SnCdCa2Br8 (P2/m) by DFT-HSE06 -> calculated minimum vertical gap between the valence and conduction bands 3.93 eV, calculated energy gap including spin-orbit interaction 3.47 eV, calculated minimum vertical band gap in the presence of SOC 3.88 eV
Mg3PbCl8 (R-3m) by DFT-HSE06 -> calculated minimum vertical gap between the valence and conduction bands 5.32 eV, calculated energy gap including spin-orbit interaction 4.20 eV, calculated minimum vertical band gap in the presence of SOC 4.67 eV
In2CuAgSe4 (I-42m) by DFT-HSE06 -> calculated minimum vertical gap between the valence and conduction bands 0.63 eV, calculated energy gap including spin-orbit interaction 0.55 eV, calculated minimum vertical band gap in the presence of SOC 0.55 eV [expt.: In2CuAgSe4 (alloy, I-42d): band gap = 1.14 eV (film, optical absorption)]
Mn2RaO4 (P21/m) by DFT-HSE06 -> calculated minimum vertical gap between the valence and conduction bands 3.18 eV, calculated energy gap including spin-orbit interaction 3.16 eV
Fe2Se3O12 (R-3) by r2SCAN+U -> calculated minimum vertical gap between the valence and conduction bands 2.83 eV
V2O6As (P212121) by DFT-HSE06 -> calculated minimum vertical gap between the valence and conduction bands 2.34 eV
C7H6N2O8 (C2) by DFT-HSE06 -> calculated minimum vertical gap between the valence and conduction bands 3.47 eV, calculated energy gap including spin-orbit interaction 3.30 eV
CH3O7PrS (P43) by DFT-HSE06 (remark: 4f levels left out) -> calculated minimum vertical gap between the valence and conduction bands 6.45 eV